Measurements on Ne (Fm-3m) find a band gap of 21.58 eV (at an unstated temperature, by optical transmission, on a film).
Q: What does r²SCAN+D3(BJ) give for Ne (Fm-3m)?
A: The calculated band gap is 13.25 eV.

Task: estimate the DD-RSH-CAM result for C14H4Br10 (P-1).
Answer: calculated band gap 5.09 eV

Q: What does r²SCAN give for cubic AlLaSe3 (Pm-3m)?
A: The calculated band gap is 0.00 eV.

Task: estimate the r²SCAN+rVV10 result for monoclinic C2F6Zn (P21/c) (at 2 GPa).
Answer: calculated band gap 5.16 eV

Q: What does GGA-PBEsol give for trigonal Zn5PbS5Se (P3m1)?
A: The calculated band gap is 0.72 eV.

Q: What does r²SCAN give for orthorhombic Al5GaFe6 (Cmmm) (non-spin-polarized)?
A: The calculated band gap is 0.00 eV.

Task: estimate the DD-r²SCANH result for α-tetrathiafulvalene (C6H4S4).
Answer: calculated band gap 3.10 eV

Q: What does LAK give for orthorhombic Pt3V2 (Immm)?
A: The calculated band gap is 0.00 eV.

Task: estimate the mTASK result for tetragonal Al4BAs5 (I-4m2).
Answer: calculated band gap 1.74 eV

Task: estimate the HSE result for rhombohedral Hg7Se5Te2 (R3m) (at the lattice parameters of Cd7Se5Te2).
Answer: calculated band gap 0.00 eV

Q: What does HISS+SOC give for hexagonal CuSn6TeSe (P-6)?
A: The calculated band gap is 0.00 eV.

Q: What does PBE0 give for triclinic AlInCu2SSe3 (P1)?
A: The calculated band gap is 2.29 eV.

Task: estimate the r²SCAN+rVV10 result for W2VSe6 (C2/m).
Answer: calculated band gap 0.00 eV

Task: estimate the HSE result for NiAs-type vanadium monosulfide (P63/mmc) (at 7.5 GPa).
Answer: calculated band gap 0.00 eV

Q: What does rev-vdW-DF2 give for monoclinic Mo3Se5Te (Cm)?
A: The calculated band gap is 0.80 eV.

Q: What does GW (G₀W₀@PBE) give for BaAlGeH (P3m1) (+1.5% uniaxial strain along [0001]) (remark: doubtful: the step to a band edge, which was taken from another method's bands, may not hold here)?
A: The calculated band gap is 1.13 eV.

Q: What does GW (G₀W₀@HSE06) give for monoclinic Zn2Sb2O7 (C2/m) ([001] axis strained uniaxially by +2.4%)?
A: The calculated band gap is 4.33 eV.

Q: What does HSE give for monoclinic Pd3PtP (C2/m) ((001) in-plane biaxial strain of -1%)?
A: The calculated band gap is 0.00 eV.

Q: What does r²SCAN-L give for monoclinic GaInB2As4 (Cm) (at 10 GPa)?
A: The calculated band gap is 0.30 eV.

Q: What does r²SCAN give for tetragonal CoVGe (I4mm)?
A: The calculated band gap is 0.00 eV.

Q: What does HSE give for Y2GaAlN4 (C2/m) (+1% uniaxial strain along [010])?
A: The calculated band gap is 2.18 eV.

Q: What does DD-r²SCANH give for orthorhombic Bi2Ba2O5 (Ima2)?
A: The calculated band gap is 2.98 eV.

Task: estimate the LDA result for orthorhombic InNiCoSb (Pmma) ((100) in-plane biaxial strain of +1.5%).
Answer: calculated band gap 0.00 eV

Task: estimate the OFR2 result for orthorhombic SnCdAg2Se2Te2 (Aem2).
Answer: calculated band gap 0.00 eV